CsCl-type MgRh (Pm-3m): calculated and measured properties

### Volume
| source | value | notes |
|---|---|---|
| MACE-MPA-0 (machine-learned potential) | 15.4 Å³/atom | calculated |
| vdW-DF-C09 | 14.84 Å³/atom | calculated |
| DFT (PBEsol) | 14.65 Å³/atom | calculated |
| PET-OMAD-S (machine-learned potential) | 14.63 Å³/atom | calculated |
| SevenNet-l3i5 (machine-learned potential) | 15.29 Å³/atom | calculated |
| DFT (PBE) | 15.21 Å³/atom | calculated |
| DFT-LDA | 14.21 Å³/atom | calculated |
| BLYP | 15.89 Å³/atom | calculated |
| MS2 | 14.83 Å³/atom | calculated |
| r2SCAN meta-GGA | 14.75 Å³/atom | calculated |
| AM05 | 14.75 Å³/atom | calculated |
| rev-vdW-DF2 | 14.89 Å³/atom | calculated |
| optB88-vdW | 15.32 Å³/atom | calculated |
| RPBE | 15.7 Å³/atom | calculated |
| experiment | 14.88 Å³/atom | diffraction |

### Lattice constant a
| source | value | notes |
|---|---|---|
| r2SCAN meta-GGA | 3.088 Å | calculated |
| DFT (PBEsol) | 3.083 Å | calculated |
| DFT (PBE) | 3.121 Å | calculated |
| experiment | 3.099 Å | diffraction |
| experiment | 3.099 Å | X-ray powder diffraction |